Simulation summary

Ba2ZrTiS6 [Fm-3m] was studied in LDA, where its average volume per atom equals 22 Å3/atom.

Ba2CuO2F [R-3m] (+2% biaxial strain in the (0001) plane, other dimensions held) was studied in PBEsol (remark: without LO-TO splitting), where its highest phonon wavenumber at q = 0 (without LO–TO splitting) equals 632 1/cm.

Li2RaSnSe4 [I-42m] was studied in r2SCAN, where its a equals 7.193 Å, its c-axis length equals 8.778 Å, its crystallographic density Dx equals 4.933 g/cm³, its mean nearest-neighbour distance equals 2.678 Å and its average distance d_avg from Li to the 4 nearest atoms equals 2.684 Å.

lithium orthotantalate [C2/m] (+1% biaxial strain in the (001) plane) was studied in r2SCAN, where its theoretical minimum direct band gap equals 3.338 eV. In experiments on unstrained Li3TaO4 (alloy, Fm-3m), the smallest direct gap is 4.95 eV (diffuse reflectance).